First-principles data

Formula  Symmetry  System  Theory  Remark  Result  measured
zinc molybdate  #12  neutral krypton interstitial, 24 atoms/cell  r²SCAN+SOC  -  theoretical width of the largest electronic gap close to E$_{F}$ 3.469 eV; theoretical gap between the highest occupied and lowest unoccupied levels 3.469 eV  undoped ZnMoO4 (wolframite, P2/c): band gap 3.22 eV
RbCl$_{2}$  #139  neutral rubidium vacancy, 30 atoms/cell  DD-RSH-CAM  -  theoretical width of the largest electronic gap close to E$_{F}$ 3.667 eV; net magnetic moment of the simulation cell (spin only) 1 Bohr magnetons; highest spin magnetic moment among all atomic sites 0.114 Bohr magnetons  -
Pb$_{5}$SnS$_{5}$Se  #156  -  HSE06  -  theoretical width of the largest electronic gap close to E$_{F}$ 0.663 eV; theoretical gap between the highest occupied and lowest unoccupied levels 0.663 eV  -
InAl$_{2}$BP$_{4}$  #160  substitutional gallium on the aluminum site (site 1 of 2), sublattice concentration 1/8  r²SCAN0+SOC  -  theoretical width of the largest electronic gap close to E$_{F}$ 1.673 eV; theoretical gap between the highest occupied and lowest unoccupied levels 1.673 eV  -
Li4WO5  P-1  Co substituting for Li (site 2 of 5), 1 in 16  HSEsol  doubtful  theoretical width of the largest electronic gap close to E$_{F}$ 1.695 eV  undoped Li4WO5 (P-1): optical gap 4.12 eV (powder, absorption onset in UV-Vis diffuse reflectance)
MgBeZn$_{2}$Te$_{4}$  #156  substitutional antimony on the zinc site (site 1 of 2), sublattice concentration 1/8  WC  -  theoretical width of the largest electronic gap close to E$_{F}$ 0.751 eV; theoretical gap between the highest occupied and lowest unoccupied levels 0.000 eV  -
WMoSSe$_{3}$  #160  -  PBE0  -  theoretical width of the largest electronic gap close to E$_{F}$ 1.585 eV; theoretical gap between the highest occupied and lowest unoccupied levels 1.585 eV  -
Sr$_{4}$Sn$_{2}$PO$_{7}$  #8  middle impurity pair  SCAN0  -  theoretical width of the largest electronic gap close to E$_{F}$ 2.219 eV; theoretical gap between the highest occupied and lowest unoccupied levels 2.219 eV  -
Na$_{2}$SiTeO$_{6}$  #146  -  PBE0-1/3  -  theoretical width of the largest electronic gap close to E$_{F}$ 7.046 eV; theoretical gap between the highest occupied and lowest unoccupied levels 7.046 eV  -
Mg$_{2}$SnGeN$_{4}$  #7  neutral germanium vacancy, 32 atoms/cell  PBEsol  doubtful: the moment doesn't fit the electron count, so bands are partly filled on this k-mesh  theoretical width of the largest electronic gap close to E$_{F}$ 1.022 eV; theoretical gap between the highest occupied and lowest unoccupied levels 0.000 eV  -
In3Al2NP4  Cm  -  r²SCAN+D3(BJ)  -  theoretical width of the largest electronic gap close to E$_{F}$ 0.880 eV; theoretical gap between the highest occupied and lowest unoccupied levels 0.880 eV  -
LiScTl$_{2}$F$_{6}$  #225  neutral thallium vacancy, 40 atoms/cell  HISS  -  theoretical width of the largest electronic gap close to E$_{F}$ 5.815 eV; theoretical gap between the highest occupied and lowest unoccupied levels 0.000 eV; highest spin magnetic moment among all atomic sites 0.130 Bohr magnetons  -
Sc$_{2}$Zn$_{2}$O$_{5}$  #160  substitutional lead on the scandium site (5-fold site), sublattice concentration 1/8  HSE06  doubtful  theoretical width of the largest electronic gap close to E$_{F}$ 1.260 eV  -
Sr$_{2}$LuBiO$_{6}$  #148  -  HSE06  -  theoretical width of the largest electronic gap close to E$_{F}$ 3.528 eV; theoretical gap between the highest occupied and lowest unoccupied levels 3.528 eV  -
MgZnSSe  P63mc  -  GW (G0W0 from r²SCAN)  -  theoretical width of the largest electronic gap close to E$_{F}$ 3.537 eV; theoretical gap between the highest occupied and lowest unoccupied levels 3.537 eV  -
HfSe3  P21/m  -  OFR2  -  theoretical width of the largest electronic gap close to E$_{F}$ 0.403 eV; theoretical gap between the highest occupied and lowest unoccupied levels 0.403 eV  optical gap 1.02 eV (ZrSe3 type, diffuse reflectance spectroscopy)
NaBeP  #194  -  DD-RSH-CAM  -  theoretical width of the largest electronic gap close to E$_{F}$ 2.360 eV; theoretical gap between the highest occupied and lowest unoccupied levels 2.360 eV  -
PdSiS2Se  C2/m  Bi substituting for Se, 1 in 6  HSE03  doubtful  theoretical width of the largest electronic gap close to E$_{F}$ 0.731 eV  -
wurtzite-stannite Cu$_{2}$CdSiS$_{4}$  -  substitutional gadolinium on the cadmium site, sublattice concentration 1/4  HSE06  -  theoretical width of the largest electronic gap close to E$_{F}$ 2.219 eV; theoretical gap between the highest occupied and lowest unoccupied levels 0.000 eV  undoped Cu2CdSiS4 (wurtz-stannite, Pmn21): band gap 2.45 eV (300 K, indirect)
ordered Sc$_{0.5}$Al$_{0.5}$N  #160  -  DD-r²SCANH  -  theoretical width of the largest electronic gap close to E$_{F}$ 4.479 eV; theoretical gap between the highest occupied and lowest unoccupied levels 4.479 eV  -
Rb$_{2}$PtBr$_{2}$I$_{4}$  #139  -  HISS  -  theoretical width of the largest electronic gap close to E$_{F}$ 1.571 eV; theoretical gap between the highest occupied and lowest unoccupied levels 1.571 eV  -
BaSrGa$_{4}$O$_{8}$  #162  neutral gallium vacancy, 42 atoms/cell  HSE06  -  theoretical width of the largest electronic gap close to E$_{F}$ 2.650 eV; theoretical gap between the highest occupied and lowest unoccupied levels 0.381 eV; net magnetic moment of the simulation cell (spin only) 3 Bohr magnetons; highest spin magnetic moment among all atomic sites 0.733 Bohr magnetons  -
CaGe2O5  P-1  In substituting for Ge (site 1 of 3), 1 in 8  Hartree-Fock  -  theoretical width of the largest electronic gap close to E$_{F}$ 5.117 eV; theoretical gap between the highest occupied and lowest unoccupied levels 3.568 eV  -
Bi$_{2}$Ge$_{3}$O$_{9}$  #176  -  LDA  -  theoretical width of the largest electronic gap close to E$_{F}$ 3.189 eV; theoretical gap between the highest occupied and lowest unoccupied levels 3.189 eV  -
Ag$_{2}$VAsO$_{6}$  #2  substitutional titanium on the vanadium site, sublattice concentration 1/4  HSE06  -  theoretical width of the largest electronic gap close to E$_{F}$ 2.007 eV; theoretical gap between the highest occupied and lowest unoccupied levels 1.236 eV; net magnetic moment of the simulation cell (spin only) 1 Bohr magnetons; highest spin magnetic moment among all atomic sites 0.424 Bohr magnetons  -
Li2MnF5  C2/c  neutral F vacancy (next to 2 Li and 2 Mn), 32-atom cell  DD-r²SCANH  doubtful  theoretical width of the largest electronic gap close to E$_{F}$ 3.082 eV  -
In$_{4}$Ga$_{2}$AlP$_{7}$  #160  substitutional mercury on the indium site (site 3 of 4), sublattice concentration 1/12  r2SCAN  doubtful  theoretical width of the largest electronic gap close to E$_{F}$ 0.768 eV  -
γ-Sr$_{2}$GeSe$_{4}$  -  substitutional iodine on the selenium site (3-fold site), sublattice concentration 1/16  HISS  -  theoretical width of the largest electronic gap close to E$_{F}$ 1.402 eV; theoretical gap between the highest occupied and lowest unoccupied levels 1.159 eV; net magnetic moment of the simulation cell (spin only) 1 Bohr magnetons; highest spin magnetic moment among all atomic sites 0.240 Bohr magnetons  undoped Sr2GeSe4 (Ama2): band gap 2.0 eV (optical)
MgCdZn$_{4}$O$_{6}$  #143  substitutional lithium on the zinc site (site 1 of 2), sublattice concentration 1/12  HSE06  -  theoretical width of the largest electronic gap close to E$_{F}$ 2.709 eV; theoretical gap between the highest occupied and lowest unoccupied levels 0.000 eV  -
orpiment (As2S3)  P21/c  Sb substituting for S (site 1 of 3), 1 in 24  HSE06+D3(BJ)  doubtful  theoretical width of the largest electronic gap close to E$_{F}$ 1.095 eV  undoped As2S3 (monoclinic, P21/c): band gap 2.5 eV
Nb$_{2}$MoO$_{8}$  #1  substitutional tin on the niobium site (site 2 of 2), sublattice concentration 1/6  RS-DDH  -  theoretical width of the largest electronic gap close to E$_{F}$ 2.668 eV; theoretical gap between the highest occupied and lowest unoccupied levels 0.000 eV  -
Ga$_{3}$AlB$_{4}$N$_{8}$  #8  -  LDA  -  theoretical width of the largest electronic gap close to E$_{F}$ 2.235 eV; theoretical gap between the highest occupied and lowest unoccupied levels 2.235 eV  -